Formula & Symmetry & Case & Functional & Result \\
\hline
BaMg(CO3)2 & R-3c & - & an estimate of Ce³⁺'s light (PBEsol ΔSCF and a learned potential's force constants, scaled to measurement) & estimated Eem (Ce³⁺, 5d→4f) 3.64 eV \\
Ir3S8 & No. 148 & - & r2SCAN meta-GGA & calculated electronic band gap 0.07 eV \\
GaInCu2O4 & No. 164 & - & HSE06 hybrid DFT & calculated electronic band gap 1.88 eV \\
Mn3FeAl4 & P4/mmm & - & r2SCAN meta-GGA & E_form -0.30 eV per atom \\
Ti2Er2O7 & No. 227 & - & r2SCAN meta-GGA & E_form -3.68 eV per atom \\
Ti8GeSi7 & No. 2 & - & r2SCAN meta-GGA & magnetic moment per atom 0.00 Bohr magnetons per atom \\
ZrSrO3 & No. 63 & - & DD-RSH-CAM with spin-orbit coupling & calculated electronic band gap 6.36 eV \\
LiCd2InS4 & Cm & neutral S vacancy, S-rich & HSE06 hybrid DFT & formation enthalpy 2.25 eV \\
Hf2TlN & P63/mmc & - & r2SCAN meta-GGA & magnetic moment per atom 0.00 Bohr magnetons per atom \\
Ho2Nb3Si4 & Pnma & (120) surface & r2SCAN meta-GGA & surface energy per unit area 2.14 J/m2 \\
Au3Sc2Ca & No. 123 & - & r2SCAN meta-GGA & E_form -0.85 eV per atom \\
Al2InN3(130) surface & No. 36 & - & r2SCAN meta-GGA & surface energy per unit area 1.85 J/m2 \\